trigonal Nb3Se2Te4 (space group P3m1), at 1 GPa
functional: BEEF-vdW
density of states within about 0.2 eV of the Fermi level: 1.104 states/eV per atom

rhombohedral Pd3Se2 (space group R32), at 2.5 GPa
functional: rSCAN
density of states within about 0.2 eV of the Fermi level: 0.355 states/eV per atom

tetragonal CoNi2Ga3 (space group P4/mmm), at 6 GPa
functional: r2SCAN+rVV10
density of states within about 0.2 eV of the Fermi level: 0.458 states/eV per atom

tetragonal LaY2Cd (space group P4/mmm), on the lattice of LaY2In
functional: LDA
density of states within about 0.2 eV of the Fermi level: 1.370 states/eV per atom
mean Fermi velocity: 2.551 10⁵ m/s

Pd2Si3 (space group P63/mmc), +2.4% uniaxial strain along [0001], other dimensions held
functional: r²SCAN
density of states within about 0.2 eV of the Fermi level: 0.269 states/eV per atom
energy relative to the unstrained cell: 6.447 meV/atom
uniaxial stress, positive in tension: 5.181 GPa

rhombohedral PbCrF6 (space group R-3)
functional: optB86b-vdW
density of states within about 0.2 eV of the Fermi level: 0.868 states/eV per atom
spin polarisation near the Fermi level: 100 %
largest spin moment on one atom: 1.920 μB

tetragonal Hf2Ge (space group I4/mcm)
functional: r²SCAN
density of states within about 0.2 eV of the Fermi level: 0.325 states/eV per atom
Drude plasma energy (mean over directions): 3.796 eV
Drude plasma energy (in the basal plane): 2.872 eV
Drude plasma energy (along c): 5.169 eV
resistivity times mean free path, ρλ (mean over directions): 18.95 10⁻¹⁶ Ω m²
resistivity times mean free path, ρλ (in the basal plane): 30.10 10⁻¹⁶ Ω m²

monoclinic ordered SrCd2Al0.5In0.5Si (space group C2)
functional: r2SCAN+SOC
density of states within about 0.2 eV of the Fermi level: 0.215 states/eV per atom

Sr2Cu2Al (space group Immm)
functional: PBEsol
density of states within about 0.2 eV of the Fermi level: 0.627 states/eV per atom
shear modulus (Hill average): 18.56 GPa
Young's modulus (Hill average): 47.35 GPa
Drude plasma energy (mean over directions): 4.146 eV
resistivity times mean free path, ρλ (mean over directions): 15.39 10⁻¹⁶ Ω m²
Poisson's ratio (Hill average): 0.276

HfVGe (space group P4/nmm)
functional: HSE06
density of states within about 0.2 eV of the Fermi level: 0.272 states/eV per atom

tetragonal Sn4S5 (space group I4/m)
functional: PBEsol
density of states within about 0.2 eV of the Fermi level: 0.420 states/eV per atom
shear modulus (Hill average): 21.33 GPa
Young's modulus (Hill average): 56.43 GPa
elastic constant C11: 95.68 GPa
elastic constant C12: 31.37 GPa
elastic constant C13: 28.56 GPa

Zr2VC2N (space group I4/mmm)
functional: PBEsol+SOC
density of states within about 0.2 eV of the Fermi level: 0.624 states/eV per atom
largest spin moment on one atom: 0.594 μB
largest orbital moment on one atom, in size: 0.017 μB

hexagonal LaSc3 (space group P-6m2)
functional: HSE06
density of states within about 0.2 eV of the Fermi level: 1.164 states/eV per atom
mean Fermi velocity: 2.498 10⁵ m/s
shear modulus (Hill average): 22.49 GPa
Young's modulus (Hill average): 57.86 GPa
elastic constant C11: 75.09 GPa
elastic constant C12: 41.83 GPa

hexagonal PtAuAg2 (space group P-6m2)
functional: r2SCAN+SOC
density of states within about 0.2 eV of the Fermi level: 0.331 states/eV per atom
mean Fermi velocity: 9.380 10⁵ m/s

tetragonal Ru4CoAl5 (space group P4/mmm)
functional: PBEsol
density of states within about 0.2 eV of the Fermi level: 0.716 states/eV per atom
shear modulus (Hill average): 113.8 GPa
Young's modulus (Hill average): 290.0 GPa
elastic constant C11: 327.5 GPa
elastic constant C12: 154.2 GPa
elastic constant C13: 154.1 GPa

cubic Al2RuPd (space group Fm-3m)
functional: r2SCAN-L
density of states within about 0.2 eV of the Fermi level: 0.357 states/eV per atom

B2 PdAl
functional: r²SCAN
remark: doubtful: two programs disagree under PBEsol
density of states within about 0.2 eV of the Fermi level: 0.298 states/eV per atom
mean Fermi velocity: 10.49 10⁵ m/s
Drude plasma energy (mean over directions): 8.290 eV
resistivity times mean free path, ρλ (mean over directions): 8.070 10⁻¹⁶ Ω m²

rhombohedral La2CoSn (space group R3m)
functional: BEEF-vdW
remark: doubtful: the average over energy may be far from the value at the Fermi level itself, and can even change the other way
density of states within about 0.2 eV of the Fermi level: 0.989 states/eV per atom

tetragonal PtCu (space group P4/nmm), on the lattice of PtAu
functional: optB88-vdW
density of states within about 0.2 eV of the Fermi level: 0.852 states/eV per atom
mean Fermi velocity: 4.141 10⁵ m/s

orthorhombic Ta7Mo (space group Cmmm), -0.8% biaxial strain in the (010) plane
functional: PBEsol
density of states within about 0.2 eV of the Fermi level: 1.149 states/eV per atom
energy relative to the unstrained cell: 1.995 meV/atom
mean in-plane stress, positive in tension: -2.416 GPa

hexagonal Zr2N2Te (space group P6_3/mmc), at 5 GPa
functional: r²SCAN
density of states within about 0.2 eV of the Fermi level: 0.078 states/eV per atom

La2NiPd (space group P4/mmm)
functional: r²SCAN
density of states within about 0.2 eV of the Fermi level: 0.849 states/eV per atom
Drude plasma energy (mean over directions): 5.044 eV
Drude plasma energy (in the basal plane): 5.144 eV
Drude plasma energy (along c): 4.838 eV
resistivity times mean free path, ρλ (mean over directions): 10.70 10⁻¹⁶ Ω m²
resistivity times mean free path, ρλ (in the basal plane): 10.13 10⁻¹⁶ Ω m²

Ti3Pd2 (space group I4/mmm)
functional: WC
density of states within about 0.2 eV of the Fermi level: 1.186 states/eV per atom

cubic MgHfCu4 (space group F-43m)
functional: SCAN
density of states within about 0.2 eV of the Fermi level: 0.312 states/eV per atom

D019 Fe3Ga, -0.8% uniaxial strain along [0001]
functional: PBEsol
density of states within about 0.2 eV of the Fermi level: 0.780 states/eV per atom
spin polarisation near the Fermi level: 17.85 %
largest spin moment on one atom: 2.140 μB
energy relative to the unstrained cell: 0.620 meV/atom
uniaxial stress, positive in tension: -2.081 GPa
lab value: unstrained Fe3Ga (Fm-3m): ordered moment 1.7 μB (for Fe)

tetragonal ZrVGa (space group I4/mmm), on the lattice of ZrVSn
functional: PBEsol
density of states within about 0.2 eV of the Fermi level: 1.211 states/eV per atom

orthorhombic TaNb2N3 (space group Amm2)
functional: vdW-DF2
density of states within about 0.2 eV of the Fermi level: 0.074 states/eV per atom

tetragonal Au2CuSbSe4 (space group I-42m), at 0.5 GPa
functional: AM05
density of states within about 0.2 eV of the Fermi level: 0.471 states/eV per atom

tetragonal SrRhGe3 (space group I4mm)
functional: PBEsol
density of states within about 0.2 eV of the Fermi level: 0.349 states/eV per atom
shear modulus (Hill average): 40.90 GPa
Young's modulus (Hill average): 106.7 GPa
elastic constant C11: 143.4 GPa
elastic constant C12: 55.01 GPa
elastic constant C13: 67.36 GPa

tetragonal AgGa2Ge (space group P4/mmm), on the lattice of MgGa2Ge
functional: WC
density of states within about 0.2 eV of the Fermi level: 0.356 states/eV per atom

orthorhombic Y2AgSi (space group Amm2)
functional: r²SCAN
density of states within about 0.2 eV of the Fermi level: 0.627 states/eV per atom
mean Fermi velocity: 2.838 10⁵ m/s
Drude plasma energy (mean over directions): 2.556 eV
resistivity times mean free path, ρλ (mean over directions): 29.22 10⁻¹⁶ Ω m²

trigonal PdAuAgSn2 (space group P3m1)
functional: r2SCAN+SOC
density of states within about 0.2 eV of the Fermi level: 0.305 states/eV per atom